Computed values

crystal  symmetry  case  functional  result  measured
CaBi2HfO6  R3  at 8 GPa  DFT (r2SCAN)  calculated smallest direct gap 3.580 eV  -
tetragonal CTe2  P42/mnm  under 4 GPa pressure  MN12-SX  calculated smallest direct gap 1.472 eV  -
triclinic C2H7N3O2  P-1  under 4 GPa pressure  HSE06+D3(BJ)  calculated smallest direct gap 5.036 eV; hole mass (harmonic mean over directions) 2.711 m_e  -
tetragonal TiSiO4  I-4m2  -  hybrid DFT (HSE06)  calculated smallest direct gap 4.015 eV  -
C14H14N4O4  P-1  -  HSE06+D3(BJ)  calculated smallest direct gap 3.181 eV  -
tetragonal BeZnO2  I-42d  -  hybrid DFT (HSE06)  calculated smallest direct gap 4.569 eV  -
rhombohedral Hg3Al2Se6  R3  -  AM05+U  calculated smallest direct gap 0.639 eV  -
zinc-blende BeS  F-43m  -  DFT (LDA)  calculated smallest direct gap 5.553 eV  -
BaBe2ZnB2O6F2  P-3  at 4 GPa  hybrid DFT (HSE06)  calculated smallest direct gap 7.735 eV  -
tetragonal CaAl2S4  I422  +0.8% uniaxial strain parallel to [100]  hybrid DFT (HSE06)  calculated smallest direct gap 4.776 eV  unstrained CaAl2S4 (Fddd): band gap = 4.63 eV (single crystal, 300 K, optical energy gap)
orthorhombic CIAs  Pmmn  -  DFT (LDA)  calculated smallest direct gap 2.754 eV  -
NaScAg2Cl6  R3  at 6 GPa  DD-r2SCANH  calculated smallest direct gap 5.628 eV  -